{"compound": "monoclinic La2Sc4Sb2S", "space_group": "Cm", "system": "same cell size and shape as La2Sc4As2S", "method": "HSE06", "DOS near EF (about ±0.2 eV) [states/eV per atom]": 0.647}
{"compound": "orthorhombic WTeO6", "space_group": "Cmmm", "system": "biaxial ε∥ = +1.6%, (100) plane", "method": "PBEsol", "electron band mass [m_0]": 0.37}
{"compound": "HfMnIr2Co2Ga2", "space_group": "P-4m2", "method": "mBEEF", "remark": "doubtful: it includes the strain energy of another functional's geometry", "formation energy [eV atom⁻¹]": -0.7}
{"compound": "trigonal HfZr2S4Se2", "space_group": "P-3m1", "method": "MACE-MPA-0+D3(BJ) (machine-learned potential)", "formation energy [eV atom⁻¹]": -1.6}
{"compound": "rokühnite (H4FeO2Cl2)", "method": "PBEsol", "highest spin moment of any atom [μB]": 3.536}
{"compound": "tetragonal CaMnAsH", "space_group": "P4/nmm", "system": "at 15 GPa", "method": "v2-sregTM", "DOS near EF (about ±0.2 eV) [states/eV per atom]": 0.305, "spin polarization near the Fermi level [%]": -20.09, "highest spin moment of any atom [μB]": 1.812}
{"compound": "rhombohedral Nb2CSe2", "space_group": "R-3m", "method": "PBEsol+DMFT", "computed energy gap [eV]": 0.0}
{"compound": "1T-HfSe2", "space_group": "P-3m1", "system": "-1.5% uniaxial strain along [0001]", "method": "GLLB-SC", "electron band mass [m_0]": 0.50}
{"compound": "chalcopyrite zinc silicon diphosphide", "space_group": "I-42d", "system": "biaxial ε∥ = -0.8%, (110) plane", "method": "HSE06", "average volume per atom [Å³/atom]": 19}
{"compound": "trigonal PbCd2Te3", "space_group": "P3m1", "method": "PBEsol", "average volume per atom [Å³/atom]": 38}
{"compound": "tetragonal NbRh", "space_group": "P4/mmm", "method": "RPA@r²SCAN", "remark": "doubtful: it includes the strain energy of another functional's geometry", "formation energy [eV atom⁻¹]": -0.4}
{"compound": "tetragonal Pb2CdS3", "space_group": "I4/mmm", "method": "HSE06", "formation energy [eV atom⁻¹]": -0.6}
{"compound": "monoclinic Nb2CoSb", "space_group": "P21/m", "method": "PBEsol", "DOS near EF (about ±0.2 eV) [states/eV per atom]": 0.845, "spin polarization near the Fermi level [%]": 13.58, "GH [GPa]": 61.69, "E_VRH [GPa]": 165.1, "highest spin moment of any atom [μB]": 0.515, "Voigt-Reuss-Hill Poisson ratio ν_VRH": 0.338}
{"compound": "K2NiF4-type dicalcium germanate", "method": "CHGNet 0.3.0 (machine-learned potential)", "average volume per atom [Å³/atom]": 12, "measured": "Ca2GeO4 (Pnma): volume = 14.46 Å³/atom (295 K, diffraction)"}
{"compound": "HfZr2S5Te", "space_group": "P1", "system": "P1 order with 56% unlike pairs", "method": "HSE06+D3", "configurational energy relative to the ordered P1 structure containing 67% unlike pairs [meV atom⁻¹]": 0.012}
{"compound": "Cs4RbCuSb2", "space_group": "R-3m", "method": "PBEsol", "orientationally averaged effective hole mass (harmonic average) [m_0]": 0.846}
{"compound": "monoclinic SrYLuF8", "space_group": "C2/m", "method": "r²SCAN", "remark": "doubtful: the cells may differ in a second way, such as a distortion that only some of them made, so their differences needn't come from the stated change", "energy relative to the ordered C2 structure [meV atom⁻¹]": -2.411}
{"compound": "orthorhombic Mg5Ag3", "space_group": "Cmmm", "method": "PET-MAD-S 1.6 (machine-learned potential)", "B0 [GPa]": 57}
{"compound": "TaVTi2Se8", "space_group": "P-1", "system": "on the lattice of TaVSn2Se8", "method": "rVV10", "magnetic moment per atom [μ_B/atom]": 0.2}
{"compound": "tetragonal Cu2SiSTe2", "space_group": "I4mm", "method": "PBEsol", "average volume per atom [Å³/atom]": 20}
{"compound": "trigonal zinc antimonate (ZnSb2O6)", "space_group": "P-31m", "method": "LDA", "electron band mass [m_0]": 0.19}
{"compound": "monoclinic BaAuBiSe3", "space_group": "P21/m", "method": "PBEsol", "average volume per atom [Å³/atom]": 28}
{"compound": "monoclinic TiMo4Ru", "space_group": "C2/m", "method": "r²SCAN-L", "computed energy gap [eV]": 0.0}
{"compound": "orthorhombic Cr4CoNiB4", "space_group": "Pmmm", "system": "biaxial ε∥ = +1%, (100) plane", "method": "OFR2", "DOS near EF (about ±0.2 eV) [states/eV per atom]": 0.682}